DFT results

trigonal MgZn₂O₃ (P3̄m1), -0.8% biaxial strain in the (0001) plane
functional: MACE-MPA-0 (machine-learned potential)
average volume per atom: 9.9 A^3/atom

monoclinic Y₄ZnPdAu₂Al₈ (Cm), +3% uniaxial strain along [001]
functional: GGA-PBEsol
average volume per atom: 19.0 A^3/atom

monoclinic RbKAgP (P2₁/m)
functional: GGA-PBEsol
average volume per atom: 28.8 A^3/atom

GeIBr2 (C2/m), at 1 GPa
functional: r²SCAN+D3(BJ)
average volume per atom: 34.7 A^3/atom

cubic Ta₃VC₄ (Pm3̄m), +1.6% uniaxial strain along [001]
functional: GGA-PBEsol
average volume per atom: 10.7 A^3/atom

rhombohedral NiGaSn₂O₆ (R3)
functional: CHGNet 0.3.0 (machine-learned potential)
average volume per atom: 11.7 A^3/atom

tetragonal MgHf₃N₄ (I4/mmm)
functional: WC
average volume per atom: 11.2 A^3/atom

monoclinic ordered Hf₀.₇₅Zr₀.₂₅S₁.₅Se₀.₅ (C2/m)
functional: rev-vdW-DF2
average volume per atom: 22.8 A^3/atom

B2 FeRh (Pm3̄m)
functional: r²SCAN
average volume per atom: 13.4 A^3/atom
measured: volume = 13.41 Å³/atom (diffraction)

monoclinic SrPb₂SnTe₃S (Pm), +1% uniaxial strain along [100]
functional: GGA-PBEsol
average volume per atom: 32.2 A^3/atom

monoclinic ordered ZrSSe₀.₅Te₀.₅ (Cm)
functional: r²SCAN+rVV10
average volume per atom: 25.9 A^3/atom

orthorhombic Zr₂TiCo₃Cu₆ (Fmmm)
functional: EAM (force field)
remark: doubtful: it relaxed to a cell whose proportions differ from the given one's by over 8%
average volume per atom: 13.3 A^3/atom

C8H32B6CrO2 (P21/c), at 1.5 GPa
functional: rVV10
remark: not the ground state; doubtful: the cells may be in different spin or electronic states, so their differences needn't come from the stated change
average volume per atom: 7.5 A^3/atom
measured: C8H32B6CrO2 (P21/c) at ambient pressure: volume = 8.84 Å³/atom (193 K, diffraction)

tetragonal Co₂PtPdSi₂ (P4̄m2)
functional: GGA-PBEsol
average volume per atom: 13.5 A^3/atom

tetragonal MgGeP₂ (P4̄m2)
functional: GGA-PBEsol
average volume per atom: 21.8 A^3/atom

monoclinic Pd₃Co₄Ru (Cm)
functional: r²SCAN
remark: doubtful
average volume per atom: 13.1 A^3/atom